compound & space group & system & experimental value & method & average volume per atom [Å^3/atom] \\
\hline
Li₂VO₂ & C2/m & - & - & DFT (PBEsol) & 8 \\
CoBC & P6̄m2 & - & - & DFT (LDA) & 7 \\
Pd2GeSi & Pmc21 & - & - & PET-OMat-S (machine-learned potential) & 16 \\
TaNb₂V₃N₆ & Pm & -2% uniaxial strain along [010] & - & DFT (PBEsol) & 9 \\
NaLiTa₂O₄ & P3̄m1 & +0.8% biaxial strain in the (0001) plane & - & DFT (PBEsol) & 10 \\
In₃Cu₅O₄ & Cm & at 5 GPa & - & DFT (PBE) & 15 \\
TiV2MoN4 & P-3m1 & P-3m1 order with 18% unlike pairs & - & SevenNet-l3i5 (machine-learned potential) & 10 \\
CoAuIn₄ & R3̄m & - & - & rSCAN & 21 \\
cubic Li₂S & - & +3.6% biaxial strain in the (110) plane & unstrained Li2S (Fm-3m): volume 15.62 Å³/atom (diffraction) & revPBE+D3(BJ) & 15 \\
Al₂AsSb & R3m & -0.75% biaxial strain in the (0001) plane & - & DFT (PBE) & 27 \\
InY₂AlN₄ & P4̄m2 & - & - & DFT (LDA) & 14 \\
In₂AsSb & P3m1 & +3% uniaxial strain along [0001] & - & PET-OMat-S (machine-learned potential) & 34 \\
W₄SSe₇ & P3m1 & -2% biaxial strain in the (0001) plane & - & PET-OMAD-S+D3(BJ) (machine-learned potential) & 18 \\
TmYAg₂ & Fm3̄m & -1.5% biaxial strain in the (111) plane & - & DFT (PBE) & 24 \\
PtCu₅Al₆ & Pmmm & - & - & DFT (r2SCAN) & 13 \\
LiScF₄ & R3̄m & - & - & SevenNet-0 (machine-learned potential) & 11 \\